First-principles data

Cl1 H2 Li1 O1 in Pmma, no. 51 by WC → volume 11 Å³/atom; vs experiment: Cl1 H2 Li1 O1 (Cmcm): volume 11.10 Å³/atom (diffraction)
Au1 F6 V1 in R3̄, no. 148, +1% uniaxial strain parallel to [0001] by DFT-PBEsol → volume 14 Å³/atom